Simulation summary

HSE06 gives Ge6Se7S5 (P1) a calculated bandgap energy of 2.74 eV.
r2SCAN predicts that a sheet of MoSeTe (R3m) (1 layer) (remark: doubtful) has an E_vac − E_CBM of 4.22 eV.
PBEsol gives tetragonal Hf2GaSb3 (P-4m2, tetragonal) an a-axis lattice constant of 3.878 Å and a unit-cell parameter c of 8.588 Å. Experiment gives it a = 3.898, c = 8.627 Å (X-ray powder diffraction).
LDA gives a two-dimensional structure of SiSSe a conduction-band effective mass of 0.23 m_0.
MACE-MPA-0 (machine-learned potential) predicts that monoclinic ordered Sn0.5Si0.5O2 (1 0 0) (P2_1, monoclinic) (d_slab = 9.3 Å) has a γ_surf of 0.33 J/m2.
LDA gives a two-dimensional structure of HfZrSeSO4 (remark: doubtful: the cell and its end members may not have kept one structure) an alloy formation energy referenced to the corresponding HfZrSeS5 and HfZrSeO5 sheets of -160.6 meV atom⁻¹.
PBEsol gives trigonal Zn4SSe2Te (11-20) (P3m1, trigonal) (d_slab = 10.2 Å) a calculated direct gap E_g,dir of 1.566 eV.
PBE+U gives a Cu dopant on a Ca site (Cu_Ca) in calcite CaCO3 (R-3c, rhombohedral) (x_Cu = 25%) a net μ_spin per cell of 1 μB and a largest atomic spin magnetic moment of 0.718 μB.
HSE06 predicts that rock salt LuN (0 0 1) (d_slab = 14.1 Å) has an ionization energy of 3.81 eV.
r2SCAN predicts that monoclinic Al4BSb3As2 (Cm, monoclinic) (remark: doubtful: it includes the strain energy of another functional's geometry) has an energy of mixing ΔE_mix (reference states: Al4BSb5 and Al4BAs5, both in space group Imm2) of 4.134 meV atom⁻¹.
SevenNet-0 (machine-learned potential) predicts that a neutral lattice vacancy (V_Se) in gray selenium (Se) (27-atom supercell, referenced to the pure elements) (remark: doubtful: it includes the strain energy of another functional's geometry) has an energy of formation of 0.18 eV.
PBEsol gives a two-dimensional structure of tetragonal YOI (P4/nmm, tetragonal) (2-layer slab) an E_vac − E_CBM of 2.86 eV.